LDA predicts that Zr5C2N3 in R-3m, no. 166 has a formation energy of -1.75 eV per atom. PBEsol gives KNaTiO3 in C2/c, no. 15 (under uniaxial strain of +1.5% in the [010] direction) a lattice parameter along the a axis of 5.739 Å, a unit-cell parameter b of 11.15 Å, a unit-cell parameter c of 5.426 Å, a density of 3.049 g/cm3, an average nearest-neighbor distance ⟨dNN⟩ of 2.072 Å and a shortest Na nearest-neighbour distance of 2.310 Å. HSE06@PBE gives a nanosheet of MgCdCl4 (uniaxially strained in-plane by +2%, normal to a shortest lattice vector) a calculated band-gap energy of 5.81 eV. In the lab, Na2MoO4 (cubic spinel, Fd-3m) shows a highest zone-centre phonon of 888 cm⁻¹ (powder, 300 K, Raman spectroscopy). PET-OMat-S (machine-learned potential) predicts that Na2MoO4 in Cmcm, no. 63 (remark: without LO-TO splitting) has a highest Γ-point phonon frequency of 836 cm^-1. r2SCAN gives Pb6C5Ge in P3m1, no. 156 (at 4.5 GPa) (remark: doubtful) a near-Fermi-level density of states (DOS, window half-width ≈ 0.4 eV) of 0.174 states/eV per atom. GFN1-xTB (tight binding) gives Ga2Al2NP3 in Pm (+1.5% shear strain between [010] and [001]) a strain energy Es of 0.506 meV per atom and a τ_shear of 0.550 GPa. PBE+D3(BJ) gives In2SeS in R3m, no. 160 an average volume per atom of 27.5 Å³/atom. In the lab, InAs (F-43m) shows a volume of 27.79 Å³/atom (diffraction). PBEsol predicts that InAs in Cmcm has an average volume per atom of 23.2 Å³/atom.